Calculations on h-boron nitride ((0001)-plane biaxial strain: +1.5%) with r2SCAN+rVV10 yield an atomic volume of 9.1 Å³/atom. In the lab, unstrained BN (P63/mmc) shows a volume of 9.04 Å³/atom (diffraction).